NaTeF5 (Pnma): theory against experiment

Volume. Calculations give 15.22 Å³/atom with r²SCAN and 14.67 Å³/atom with r²SCAN+rVV10. In the lab it is 15.44 Å³/atom (diffraction).